First-principles data

* cubic Nd3SrTe4 (space group #221): DFT (r2SCAN) cell volume per atom 33 Å³/atom
* tetragonal LiLuMg18S4Se16 (space group #83): r2SCAN with independent particles and G0W0's gap, where absorption reaches 1 per μm (remark: by direct transitions alone, 1.12 eV above the indirect gap) E(α = 1 μm⁻¹) 4.73 eV
* orthorhombic K3Mg2NaO8Si2 (space group #29): hybrid DFT (HSE06) computed smallest direct band-gap energy Eg,dir 5.59 eV
* CsCl-type RhY, spin-orbit: if heavy: DFT (r2SCAN) electrical resistivity due to phonon scattering at 300 K in the direction of highest conductivity (r²SCAN plus any spin-orbit coupling correction) 5.93 μΩ·cm, maximum-to-minimum directional resistivity ratio from r2SCAN with any spin-orbit coupling correction 1.00, ρph(77 K) from Ziman's resistivity formula 1.14 μΩ·cm, r2SCAN phonon-limited temperature coefficient of resistivity α at 300 K with any correction for spin-orbit coupling 0.350 % per K, Drude relaxation time at 300 K (r2SCAN, with any spin-orbit correction) 39.2 fs, unscreened plasma frequency (r2SCAN, spin-orbit corrected where applicable) 4.59 eV
* In2SbN (space group Pna21): DFT (r2SCAN) E_f 0.0 eV/atom
* SrMo6S8 (space group R-3): DFT (r2SCAN) D_calc 5.25 g/cm3, formation energy ΔEcp relative to the most competing phases -40 meV per atom, cohesive energy (E_coh) 5.00 eV/atom, Fermi-level density of states 0.37 per eV per atom
* tetragonal HfO4Ra2 (space group #139): G0W0 from r2SCAN, with spin-orbit coupling where it matters, averaged at 300 K, over all directions average hole effective mass (G0W0) 1.33 m₀
* YNbO4 (space group P2/c): DFT (r2SCAN) K0 162 GPa
* tetragonal GaO4P (space group #82): DD-r2SCANH with spin-orbit coupling computed band-gap energy 9.6 eV [lab value: GaO4P (P3121): band gap = 7.1 eV]
* orthorhombic Cs2CuNbTe4 (space group #70): DFT (r2SCAN) cell volume per atom 41 Å³/atom
* cubic AsCoZr (space group #216): DFT (r2SCAN) K0 163 GPa
* cubic KO6Sb2Ta (space group #205): r2SCAN+U computed smallest direct band-gap energy Eg,dir 3.51 eV